- Cs₃HgH₄Cl (space group #140): r2SCAN+rVV10 volume 27.7 Å³ per atom
- AlSbSe₃ (space group #36): r2SCAN+rVV10 volume 27.6 Å³ per atom
- TaNb₂O₃ (space group #189): DFT-r2SCAN volume 11.8 Å³ per atom
- LuMgAlC2 (space group P3m1): DFT-r2SCAN volume 13.0 Å³ per atom
- ordered Ta₀.₅Nb₀.₅Te₃ (space group #6): r2SCAN+rVV10 volume 28.0 Å³ per atom
- LiNi₂Al (space group #225): DFT-r2SCAN volume 11.1 Å³ per atom
- beta-zirconium chloronitride: r2SCAN+D4 volume 17.5 Å³ per atom; vs experimental value: volume 17.29 Å³/atom (diffraction)
- CrSeI (space group Pmma): DFT-r2SCAN volume 26.4 Å³ per atom